DFT results

compound & symmetry & system & lab value & theory & atomic volume [Å³ per atom] \\
\hline
Mg$_2$HgPb & No. 225 & - & - & PET-MAD-S 1.6 (machine-learned potential) & 22.9 \\
BiGaO$_3$ & No. 161 & - & - & GGA-PBEsol & 12.1 \\
silicon dioxide & No. 5 & -2.4% (010) biaxial strain & unstrained SiO2 (P3221): volume = 12.56 Å³/atom (diffraction) & SevenNet-0+D3(BJ) (machine-learned potential) & 14.4 \\
InAl3N3As & Pm & - & - & r²SCAN+SOC & 14.1 \\
NiPt$_3$Cu$_8$ & No. 164 & - & - & GGA-PBEsol & 12.4 \\
BaRuAs2 & R-3m & - & - & optB88-vdW & 22.9 \\
Ta$_2$WVC$_4$ & No. 38 & - & - & r²SCAN & 10.7 \\
RbAu2PTe4 & I222 & - & - & WC & 32.4 \\